DFT results

Formula & Space group & System & Functional & Remark & Result & experimental value \\
\hline
SnGeSeTe & Pm & two-dimensional crystal, 1-layer & r2SCAN+rVV10 & doubtful & electron affinity 4.13 eV & - \\
Cd2ZnS3 & C2 & - & r2SCAN & - & shortest interatomic distance 2.342 angstrom & - \\
H16AsP3F4 & Cm & - & r2SCAN+D3(BJ)-ATM & doubtful: it includes the strain energy of another functional's geometry & enthalpy of mixing ΔH_mix from the P63mc end members H4PF and H4AsF 0.190 meV per atom & - \\
rock-salt KCl(110) surface & Fm-3m & 13.5 Å thick film & SCAN & - & ionisation energy 6.12 eV & KCl (Fm-3m): ionisation energy = 8.6 eV (slow-electron absorption) \\
Al3GaPBi2Sb & Cm & - & PBEsol+D3 & - & hole eff. mass (directional harmonic avg.) 0.070 m_0 & - \\
WSeTe & - & neutral missing Te atom in a sheet, periodic cell with 36 atoms & PBEsol & doubtful & ionisation energy 4.94 eV & - \\
Sb2STe2 & C2/m & substitutional Bi on the Te site (2-fold site), Bi doping level: 12.5% & PBE+D3(BJ) & - & electronic DOS in a window of about ±0.4 eV centered on the Fermi energy 0.181 states/eV per atom & - \\
WSSe & R3m & two-dimensional crystal, 1-layer & HSE06@PBE & - & calculated smallest valence-to-conduction band gap at the same k-point 2.345 eV & WSSe (alloy, P63/mmc): optical gap = 1.77 eV (1 layer, micro-photoluminescence peak) \\